HfNb5Pd2 (space group Immm, #71), under biaxial strain of +1% in the (100) plane; r2SCAN; unit cell dimension a 3.478 Å; b-axis length 4.456 Å; c 18.18 Å; density ρ 10.09 g/cm³; mean nearest-neighbour distance 2.775 Å; shortest Pd–neighbor distance in the first coordination shell 2.743 Å
RbVN2 (space group Fd-3m, #227); HSE06; unit cell dimension a 8.204 Å; density ρ 3.956 g/cm³; mean nearest-neighbour distance 2.182 Å; mean bond length at the Rb site for 20-fold coordination 3.462 Å
CdAs2 (space group I4_122, #98); r2SCAN; unit cell dimension a 8.056 Å; c 4.707 Å; density ρ 5.702 g/cm³; mean nearest-neighbour distance 2.537 Å; mean bond length at the As site for 4-fold coordination 2.584 Å; vs experiment: a = 7.954, c = 4.678 Å (tetragonal, 300 K), density 5.88 g/cm³ (tetragonal)
SnGe2 (space group P-3m1, #164), under biaxial strain of -1% in the (0001) plane; r2SCAN; unit cell dimension a 4.191 Å; c 10.42 Å; density ρ 5.533 g/cm³; mean nearest-neighbour distance 2.505 Å; shortest Ge–neighbor distance in the first coordination shell 2.457 Å; maximum distance from Ge to its first-shell neighbors 2.601 Å
Hg2Ge2P3As (space group C2, #5); PBEsol; unit cell dimension a 12.41 Å; b-axis length 5.734 Å; c 5.766 Å; density ρ 6.499 g/cm³; mean nearest-neighbour distance 2.400 Å; conventional unit cell angle β 117.2 degrees
Cs2LiAlCl6 (space group P-3m1, #164); r2SCAN; unit cell dimension a 7.223 Å; c 6.043 Å; density ρ 3.116 g/cm³; mean nearest-neighbour distance 2.614 Å
BaZn2P2 (space group Fmmm, #69); r2SCAN; unit cell dimension a 6.732 Å; b-axis length 6.232 Å; c 9.788 Å; density ρ 5.339 g/cm³; mean nearest-neighbour distance 2.725 Å; mean bond length at the P site for 4-fold coordination 2.567 Å
HfTiSi2O8 (space group C222, #21), uniaxially strained by -0.75% along [010]; r2SCAN; unit cell dimension a 5.178 Å; b-axis length 9.467 Å; c 5.184 Å; density ρ 5.364 g/cm³; mean nearest-neighbour distance 1.809 Å; shortest Hf–neighbor distance in the first coordination shell 1.995 Å
Sc3Pt2Al (space group Immm, #71), under biaxial strain of -3% in the (001) plane; r2SCAN; unit cell dimension a 3.493 Å; b-axis length 4.224 Å; c 14.89 Å; density ρ 8.344 g/cm³; mean nearest-neighbour distance 2.722 Å; shortest Al–neighbor distance in the first coordination shell 2.741 Å
Ag2AuTlTiS4 (space group P-42m, #111); HSE06; unit cell dimension a 6.254 Å; c 6.005 Å; density ρ 5.607 g/cm³; mean nearest-neighbour distance 2.467 Å
KBiSe2 (space group R3m), at 4.5 GPa; r2SCAN; unit cell dimension a 4.120 Å; c 22.74 Å; density ρ 6.051 g/cm³; mean nearest-neighbour distance 2.973 Å; shortest Se–neighbor distance in the first coordination shell 2.909 Å; maximum distance from Se to its first-shell neighbors 3.202 Å
BaCa3Al8 (space group P3m1, #156); r2SCAN; unit cell dimension a 5.765 Å; c 9.342 Å; density ρ 2.923 g/cm³; mean nearest-neighbour distance 2.996 Å
VIr2Rh (space group P4/mmm, #123); r2SCAN; unit cell dimension a 3.808 Å; c 3.774 Å; density ρ 16.33 g/cm³; mean nearest-neighbour distance 2.681 Å; shortest V–neighbor distance in the first coordination shell 2.681 Å; maximum distance from V to its first-shell neighbors 2.693 Å
Sn2AsTe (space group R-3m, #166); PBEsol; unit cell dimension a 4.199 Å; c 21.04 Å; density ρ 6.821 g/cm³; mean nearest-neighbour distance 2.938 Å
Mg2CdZnSe4 (space group Amm2, #38); r2SCAN; unit cell dimension a 4.186 Å; b-axis length 8.405 Å; c 11.82 Å; density ρ 4.330 g/cm³; mean nearest-neighbour distance 2.524 Å
BaP3 (space group P2_1/c, #14); HSE06; unit cell dimension a 6.527 Å; b-axis length 7.832 Å; c 8.178 Å; density ρ 3.789 g/cm³; mean nearest-neighbour distance 2.449 Å; conventional unit cell angle β 105.1 degrees; vs experiment: a = 6.486, b = 7.71, c = 8.172 Å (on the paper's own axes)